Simulation summary

In experiments on unstrained SnSe2 (CdI2 type, P-3m1), the smallest direct gap is 1.97 eV (single crystal, 77 K, allowed direct transitions, optical absorption edge). GW (G₀W₀@PBE) predicts that 1T-tin diselenide (under uniaxial strain of -2.25% in the [0001] direction, other dimensions fixed) has a theoretical min. direct gap of 1.140 eV.
GGA-PBEsol predicts that KCaBi (space group P4/nmm) has a theoretical min. direct gap of 1.107 eV.
vdW-DF-C09 gives YAH (yttrium orthoaluminate) (+4.5% (11-20) biaxial strain) a theoretical min. direct gap of 3.528 eV.
In experiments on In0.5Ga1.5O3 (alloy, monoclinic beta-Ga2O3 type (dominant), C2/m), the band gap is 4.55 eV (film). HSE06@PBE gives monoclinic ordered In0.5Ga1.5O3 (space group Cm) (at p = 4.5 GPa) a theoretical min. direct gap of 3.610 eV.
HSEsol predicts that tetragonal LaOSbZn (space group P4/nmm) has a theoretical min. direct gap of 0.614 eV.
Experiment gives unstrained SnSe (orthorhombic (GeS-type, Pnma)) a smallest direct gap of 1.07 eV (single crystal, 20 K, photoreflectance). HSE06 gives rock-salt SnSe (space group Fm-3m) (-0.8% biaxial strain in the (001) plane) a theoretical min. direct gap of 0.265 eV.
GGA-PBEsol predicts that orthorhombic ordered Ge0.5Si0.5O2 (space group Cmmm) (+1.12% shear deformation between [001] and [100]) has a theoretical min. direct gap of 3.047 eV.
r²SCAN predicts that tetragonal BGaP2 (space group P-4m2) has a theoretical min. direct gap of 0.991 eV.